Simulation summary

Li2MgSiSe3S in P1 by r²SCAN => theoretical Eg^dir 3.451 eV
Mg2BaO3 in Immm, No. 71 by HSE06 => theoretical Eg^dir 4.939 eV
Cs2NiF6 in Fm-3m by DD-RSH-CAM => theoretical Eg^dir 8.442 eV
AlN in F-43m, No. 216, -1.5% uniaxial strain along [111], other dimensions held by sX-LDA => theoretical Eg^dir 5.224 eV; vs expt.: AlN (F-43m): smallest direct gap = 5.93 eV (film, spectroscopic ellipsometry)
Hf4Se3S5 in P3m1, No. 156 by LDA => theoretical Eg^dir 0.783 eV
Y2CN2O2 in P-3m1, No. 164, +4.5% shear strain between [11-20] and [1-100] by r²SCAN0 => theoretical Eg^dir 6.068 eV
CdMgSSe in R3m, No. 160, -0.75% biaxial strain in the (0001) plane by PBEsol => theoretical Eg^dir 1.271 eV
wurtz-stannite CdCu2SiSe4, +6.75% shear strain between [100] and [001] by HSE06 => theoretical Eg^dir 1.521 eV, E_strain 7.249 meV per atom, τ 1.503 GPa